Computed values

crystal & symmetry & system & method & remark & result & measured \\
\hline
monoclinic MoSe$_4$Te$_4$W$_3$ & Cm, no. 8 & - & rSCAN & doubtful: it includes the strain energy of another functional's geometry & ΔE$_f$ -0.35 eV/atom & - \\
orthorhombic HfSe$_8$Ti$_2$Zr & Pmm2, no. 25 & -1% biaxial strain in the (001) plane & GFN1-xTB (tight binding) & doubtful: it relaxed to a cell whose proportions differ from the given one's by over 8% & atomic volume 24.0 Å³/atom & - \\
face-centered cubic Au & - & - & MS2 & - & elastic stiffness coefficient c$_{44}$ 36.57 GPa; Hill-averaged Poisson ratio 0.434; polycrystalline longitudinal sound velocity 3.304 km/s; isotropic aggregate V$_S$ 1.127 km/s; Debye temperature from elastic wave velocities 148.7 K & C44 42 GPa (cubic, single crystal, 296.5 K), Poisson's ratio 0.42, longitudinal speed of sound 3.24 km/s (approximate), transverse speed of sound 1200 m/s (293 K, hard drawn), Debye temperature 165 K (low-temperature value) \\
orthorhombic Fe$_2$O$_4$Si & Fmm2, no. 42 & +6.75% shear strain between [010] and [100] & PBE & - & largest atomic spin magnetic moment 3.425 μB & unstrained Fe2O4Si (olivine, Pnma): ordered moment 4.27 μB (for Fe, 40 K, neutron powder diffraction) \\
tetragonal Al$_3$As$_2$P & I$\bar{4}$m2, no. 119 & -2.25% uniaxial strain along [100], other dimensions held & PBE & - & strain energy per atom 5.042 meV/atom; σ (uniaxial, tension positive) -3.233 GPa & - \\
BP & P-6m2 & - & GFN1-xTB (tight binding) & - & incompressibility 76 GPa & BP (zincblende, F-43m): bulk modulus 170 GPa \\
cubic CuMg & Pm$\bar{3}$m, no. 221 & +0.75% shear strain between [001] and [110] & EAM (force field) & - & strain energy per atom 0.131 meV/atom; stress in shear 0.326 GPa & - \\
GeSe & - & sheet & PBEsol & - & ionization potential 4.32 eV & - \\
Mn2NiS2Se & P3m1 & -1% biaxial strain in the (11-20) plane & PBEsol & doubtful & theoretical bandgap energy 0.00 eV & - \\
trigonal Co$_7$Rh$_3$ & P3m1, no. 156 & +1% biaxial strain in the (0001) plane & PBEsol & - & relative change in the (0001) interplanar spacing -0.612 % & - \\
trigonal Cd$_3$O$_{14}$Pb$_3$Sb$_2$W & P321, no. 150 & - & PBE & - & conduction-band effective mass 1.36 mₑ & - \\
ZrReS2Te2 & P-6m2 & - & LDA & - & electronic density of states near the Fermi level (within about 0.2 eV) 0.853 states/eV per atom; spin polarization ratio near the Fermi energy 5.96 %; largest atomic spin magnetic moment 0.168 μB & - \\